{"compound": "monoclinic HfZrO₄", "space_group": "P2₁", "method": "hybrid DFT (HSE06)", "theoretical band gap [eV]": 5.31}
{"compound": "rutile MgF₂(101) slab", "system": "film 5.2 angstroms in thickness", "method": "DFT (r2SCAN)", "electron affinity [eV]": 1.86}
{"compound": "hexagonal HfMoN₂(112̄0) slab", "space_group": "P6̄m2", "system": "film 4.4 angstroms in thickness", "method": "DFT-PBEsol", "work function [eV]": 3.95}
{"compound": "monoclinic SnGe₂N₄", "space_group": "Cc", "system": "substitutional Sb on the Ge site (Sb_{Ge}) (site 2 of 2), 1/8 substitution", "method": "DFT-PBE", "remark": "doubtful", "net spin moment of the cell [μB]": 0.110, "largest spin moment on one atom [μB]": 0.020}
{"compound": "Zr2In3Al3", "space_group": "P-4m2", "method": "DFT-PBE", "density of states within about 0.4 eV of the Fermi level [states/eV per atom]": 0.487}
{"compound": "cubic K₂PdCl₆", "space_group": "Fm3̄m", "method": "PET-OMat-S+D3(BJ) (machine-learned potential)", "volume [Å³/atom]": 25.2, "experiment": "volume 24.86 Å³/atom (diffraction)"}
{"compound": "PdAl", "system": "thin film exposing the (110) face, t ≈ 9 Å, outermost Al atoms replaced with Ca", "method": "DFT-PBE", "work function [eV]": 1.63}
{"compound": "GeBi₂Te₄", "system": "substitutional Ti on the Bi site (Ti_{Bi}) (site 2 of 2) in a sheet, 1/8 substitution", "method": "DFT-PBE", "largest spin moment on one atom [μB]": 0.936}
{"compound": "monoclinic W₃Ag", "space_group": "P2/m", "method": "TPSS", "density of states within about 0.4 eV of the Fermi level [states/eV per atom]": 0.636}
{"compound": "orthorhombic Cs₂PtCl₃F₃", "space_group": "Fmm2", "method": "PBE0", "theoretical widest gap near the Fermi level [eV]": 4.357, "theoretical gap between filled and empty levels [eV]": 4.357}
{"compound": "CoAuC2Se2", "space_group": "Pc", "method": "DFT-PBE", "lattice constant a [Å]": 5.424, "lattice constant b [Å]": 5.625, "lattice constant c [Å]": 5.414, "density [g/cm³]": 8.805, "mean distance to the nearest neighbour [Å]": 1.997, "β of the conventional cell [°]": 90.99}
{"compound": "PdNiGeSi", "system": "thin film exposing the (010) face, thickness: approx. 12 Å, indexing: ordered cell, substitution: V for outermost Ge", "method": "DFT-PBE", "mean distance to the nearest neighbour [Å]": 2.389, "height between the outermost atoms [Å]": 10.47, "distance from a replaced site to the nearest atom of the rest of the film [Å]": 2.405}